Computed values

r²SCAN gives MgCd3F8 (space group Immm) a lattice constant a of 6.790 Å, a lattice constant b of 7.044 Å, a lattice constant c of 7.071 Å, a density of 5.042 g/cm³ and a mean distance to the nearest neighbour of 2.085 Å.
GGA-PBEsol predicts that Cr2Rh (space group Fd-3m) has a lattice constant a of 6.596 Å, a density of 9.577 g/cm³ and a mean distance to the nearest neighbour of 2.466 Å.
GGA-PBEsol gives ScBiS2 (space group C2/c) (-0.8% uniaxial strain along [010]) a lattice constant a of 16.85 Å, a lattice constant b of 3.607 Å, a lattice constant c of 6.317 Å, a density of 5.546 g/cm³, a mean distance to the nearest neighbour of 2.585 Å and a shortest distance from Bi to its first shell of neighbours of 2.756 Å.
HSE predicts that HZnOF (space group Pnma) has a lattice constant a of 10.35 Å, a lattice constant b of 3.148 Å, a density of 4.393 g/cm³, a mean distance to the nearest neighbour of 1.461 Å, a shortest distance from F to its first shell of neighbours of 1.880 Å and a longest distance from F to its first shell of neighbours of 1.880 Å. Experiment gives it a = 10.228, b = 3.112, c = 4.716 Å (diffraction, on the paper's own axes).